Calculated properties

r²SCAN+U run on InTiVF₆ [C2/c] finished: energy above hull = 75 meV/atom, density = 3.56 g/cm³
r2SCAN meta-GGA run on RbKCdPb [Ama2] finished: energy above hull = 3 meV/atom, cohesive energy = 1.64 eV/atom, density = 4.50 g/cm³, formation energy with spin-orbit coupling = -0.281 eV/atom
r2SCAN meta-GGA run on YRuIn₄ [Pmma] finished: mean Bader charge (Y) = 1.61 e, mean Bader charge (Ru) = -1.04 e, mean Bader charge (In) = -0.14 e
HSE06 hybrid DFT run on BaNbF₇ [Pa3̄] finished: computed band gap = 7.15 eV
r2SCAN meta-GGA run on Fe₅Co [P1̄] finished: mean Bader basin volume (Fe) = 11.5 Å³, mean Bader basin volume (Co) = 11.8 Å³
r2SCAN meta-GGA run on Ra₃In₂O₅Cl₂ [I4/mmm] finished: energy above hull = 0.0 meV/atom, cohesive energy = 4.60 eV/atom, density = 7.35 g/cm³, formation energy with spin-orbit coupling = -2.434 eV/atom
r²SCAN+rVV10 run on Tl₆ICl₅ [C2/m] finished: electron mass (along [101]) = 0.31 m_e, electron mass (along b) = 0.35 m_e, electron mass (at 3° from [10−1]) = 0.43 m_e
r2SCAN meta-GGA run on L12 PaIr₃ finished: formation energy = -0.89 eV per atom
r2SCAN meta-GGA run on Ba₃CaPt₂O₉ [P3̄m1] finished: states at the Fermi level per eV per atom of its element (Ba 5d) = 0.11, states at the Fermi level per eV per atom of its element (Ca 3d) = 0.029, states at the Fermi level per eV per atom of its element (Pt 5d) = 1.39, states at the Fermi level per eV per atom of its element (O 2p) = 0.46
r²SCAN shifted to the HSE06 gap run on melilite-type Sm₂Be₂GeO₇ finished: refractive index at long wavelengths = 1.85, electronic permittivity = 3.41, refractive index at 589 nm = 1.87, birefringence at long wavelengths = 0.032, birefringence at 589 nm = 0.034, Abbe number = 55
r2SCAN meta-GGA run on Mg₆PdGa [I4/mmm] finished: reflectance (450 nm) = 82 %, reflectance (550 nm) = 82 %, reflectance (633 nm) = 82 %, reflectance (650 nm) = 82 %
r2SCAN meta-GGA run on YMg₉Pd₂ [I4₁/amd] finished: formation energy = -0.26 eV per atom
r2SCAN meta-GGA run on Y₂RhCuAl₄ [Amm2] finished: colour CIELAB (L*) = 78, colour CIELAB (a*) = -1, colour CIELAB (b*) = 4, colour CIELAB (C*) = 4
r2SCAN meta-GGA run on NaMn₅S₈ [P1] finished: formation energy = -0.95 eV per atom
r²SCAN+rVV10 run on SmAuBi2 [P4/nmm] finished: bulk modulus = 72 GPa
r2SCAN meta-GGA run on TaNi₄Cu [F4̄3m] finished: reflectance (450 nm) = 54 %, reflectance (550 nm) = 55 %, reflectance (633 nm) = 65 %, reflectance (650 nm) = 66 %
r2SCAN meta-GGA run on CaCO3 [Pnma] finished: volume = 12.4 Å³ per atom [lab value: volume 11.35 Å³/atom (diffraction)]
r2SCAN meta-GGA run on PrAuSn [P6₃/mmc] finished: shear modulus = 35.7 GPa, Young's modulus = 92.8 GPa, Poisson ratio = 0.30, density = 9.71 g/cm³, hydrostatic bulk modulus = 72.4 GPa, universal anisotropy index = 0.34
r2SCAN meta-GGA run on BaAl₂GeO₆ [C2/c] finished: field gradient Vzz (Ba) = 10.0 ×10²¹ V/m², field gradient's asymmetry (Ba) = 0.58, quadrupole coupling size (Ba) = 57.1 MHz, highest NQR line (Ba) = 30.1 MHz, field gradient Vzz (Al) = 1.89 ×10²¹ V/m², field gradient's asymmetry (Al) = 0.82
r2SCAN meta-GGA run on La₂EuPt₃Pb₃ [Amm2] finished: mean Bader basin volume (La) = 21.8 Å³, mean Bader basin volume (Eu) = 19.9 Å³, mean Bader basin volume (Pt) = 27.1 Å³, mean Bader basin volume (Pb) = 25.9 Å³
r²SCAN+U run on YMnAlO5 [Pbam] finished: gap slope with pressure = 22.5 meV/GPa, computed gap slope with log volume = -4.36 eV, computed least direct gap slope with log volume = -4.14 eV, log moment slope with log volume = 0.38, hydrostatic bulk modulus = 194 GPa
r²SCAN shifted to the HSE06 gap run on ordered MnTe₀.₇₅Se₀.₂₅ [P6̄m2] finished: refractive index at long wavelengths = 3.26, electronic permittivity = 10.6, refractive index at 589 nm = 4.16, birefringence at long wavelengths = 0.017, birefringence at 589 nm = 0.170, onset of direct absorption at 1 per μm = 1.93 eV
HSE06 hybrid DFT run on BaSc(AsO4)2 [C2/m] finished: computed gap of one spin = 6.07 eV
r2SCAN meta-GGA run on SrIrInGa [R3m] finished: formation energy = -0.52 eV per atom
r2SCAN meta-GGA run on Na₂MnSe₃ [C2/m] finished: electron density of states mass = 3.4 m_e, effective density of conduction states at 300 K = 1.6e+20 per cm³, distance to the next conduction band of its spin = 0.19 eV, hole mass = 1.0 m_e, hole density of states mass = 1.9 m_e, effective density of valence states at 300 K = 6.4e+19 per cm³
r2SCAN meta-GGA run on ScNbGe [P4/nmm] finished: field gradient Vzz (Sc) = -2.54 ×10²¹ V/m², field gradient's asymmetry (Sc) = 0.00, quadrupole coupling size (Sc) = 13.5 MHz, highest NQR line (Sc) = 2.90 MHz, field gradient Vzz (Nb) = 1.16 ×10²¹ V/m², field gradient's asymmetry (Nb) = 0.00
r²SCAN+rVV10 run on K2PtCl6 [I4/m] finished: mean Bader charge (K) = 0.88 e, mean Bader charge (Pt) = 1.06 e, mean Bader charge (Cl) = -0.47 e
r2SCAN meta-GGA run on ScFeRh2 [P4/mmm] finished: states at the Fermi level = 0.39 per eV per atom
r²SCAN+rVV10 run on Rb2HfBr2Cl4 [I4/mmm] finished: energy above hull = 3 meV/atom, cohesive energy = 4.03 eV/atom, density = 4.05 g/cm³, formation energy with spin-orbit coupling = -2.191 eV/atom
r²SCAN+rVV10 run on C₇H₄BrN₃O₂ [P2₁/c] finished: mean Bader basin volume (C) = 9.3 Å³, mean Bader basin volume (H) = 4.4 Å³, mean Bader basin volume (O) = 16.3 Å³, mean Bader basin volume (N) = 15.0 Å³, mean Bader basin volume (Br) = 34.2 Å³
r²SCAN+rVV10 run on BaPd₂As [I4₁/amd] finished: states at the Fermi level = 0.29 per eV per atom
HSE06 hybrid DFT run on Na₃Ni₅O₁₀ [P1̄] finished: sizes of the largest moments within atomic spheres (Ni) = 0.88 μB